Simulation summary

| Compound | Symmetry | System | Method | Remark | Result | expt. |
|---|---|---|---|---|---|---|
| BiSbSTe2 | R3m, no. 160 | - | PBE+D3(BJ) | - | elastic tensor component C13 27.36 GPa; elastic tensor component C33 48.98 GPa; elastic tensor component C44 34.37 GPa; Poisson's ratio from the Hill-averaged bulk and shear moduli 0.251 | - |
| NiCoPd2Ge2 | P-6m2, no. 187 | - | DFT (LDA) | doubtful: it includes the strain energy of another functional's geometry | ΔH_f -0.3 eV per atom | - |
| SrHfO3 (strontium hafnate) | P4/mbm, no. 127 | -3% biaxial strain parallel to (110) | PBE0@PBE | - | calculated E_g (direct) 6.213 eV | SrHfO3 (Pnma): band gap = 6.1 eV (film, spectroscopic ellipsometry) |
| D022 vanadium trialuminide | - | - | r2SCAN+rVV10 | - | average v_F 2.234 10⁵ m/s | - |
| GaSe (gallium selenide) | - | free-standing 2D crystal, biaxially strained in plane by +1.5% | PBEsol+D3 | without LO-TO splitting | top zone-centre optical mode 313 1/cm | - |
| GeSiO4 | Cmmm | -1.2% uniaxial strain along [001] | rSCAN | - | calculated E_g (direct) 4.013 eV | - |
| wurtzite AlAs | P63mc | - | DFT-PBE | - | lowest q = 0 optical phonon frequency ν_opt (minus sign if imaginary) 70.86 1/cm; mean electronic dielectric constant ε_∞ 9.444 | AlAs (F-43m): electronic permittivity = 8.16 (300 K) |
| GeSi5C6 | P31m, no. 157 | +1% biaxial strain parallel to (10-10) | DFT-HSE06 | - | calculated E_g (direct) 3.195 eV | - |
| CrMg6LiO8 | P4/mmm, no. 123 | - | MACE-MPA-0 (machine-learned potential) | - | mean atomic volume 10 Å^3/atom | - |
| MoWSe4 | - | free-standing 2D crystal, biaxially strained in plane by -1% | Stillinger-Weber (force field) | - | energy relative to the unstrained structure 2.896 meV/atom; avg. in-plane σ_2D (tension > 0) -1.510 N/m | - |
| MoSiC2 | P3m1 | +0.8% biaxial strain in the (0001) plane | DFT (LDA) | doubtful | density of electronic states g(E) within roughly 0.2 eV on either side of the Fermi level 0.293 states/eV per atom | - |
| GeSb2S4 | I-4m2, no. 119 | at 3 gigapascals | DFT-PBEsol | - | mean atomic volume 21 Å^3/atom | - |
| NaMnO2 (sodium manganese dioxide) | P-1, no. 2 | ε_[001] = -0.5%, uniaxial | DFT-r2SCAN | - | magnetic moment 0.0 μ_B/atom | - |
| InScSi2O7 | C2, no. 5 | - | SevenNet-l3i5 (machine-learned potential) | - | bulk modulus K 153 GPa | - |
| Os3LaSi2 | P6/mmm, no. 191 | ε_[11-20] = -1%, uniaxial | PET-OMat-S (machine-learned potential) | - | mean atomic volume 17 Å^3/atom | - |
| Mo2SSe2Te | P3m1 | - | PBE+D3(BJ) | - | length of lattice vector a 3.298 Å; unit cell dimension c 12.78 Å; volumetric mass density 7.026 g/cc; average nearest-neighbor distance 2.521 Å | - |
| Sn2In2Cu | C2/c, no. 15 | +1% biaxial strain parallel to (100) | DFT-PBEsol | doubtful | energy relative to the unstrained structure 1.530 meV/atom | - |
| Ba2AlTaO6 (barium aluminum tantalate) | P4/mmm, no. 123 | -1% biaxial strain parallel to (001) | DFT-PBEsol | doubtful | CBM effective mass 0.40 mₑ | - |
| AlInN2 | P3m1, no. 156 | -1.5% biaxial strain parallel to (0001) | HSE06@PBE | - | calculated energy gap 2.1 eV | Al0.5In0.5N (alloy, wurtzite, P63mc): optical gap = 2.56 eV (film, sputtered on sapphire, degenerate n-type 10^20-10^21 cm-3, Burstein-Moss shifted) |
| AuO2F6 | P-1 | - | rev-vdW-DF2 | - | calculated energy gap 0.0 eV | - |
| δ-Pd2Al3 | P-3m1 | -1.5% biaxial strain in the (11-20) plane | DFT-PBEsol | doubtful | energy relative to the unstrained structure 6.186 meV/atom | - |
| AlB6N4P3 | Cm | - | GFN1-xTB (tight binding) | - | mean atomic volume 9 Å^3/atom | - |
| Hf3TiC4 | Cmmm | +1.5% shear strain between [010] and [100] | WC | - | density of electronic states g(E) within roughly 0.2 eV on either side of the Fermi level 0.149 states/eV per atom | - |
| CuCo2CrO4 | C2/m | - | DFT-PBEsol | - | ΔH_f -0.9 eV per atom | - |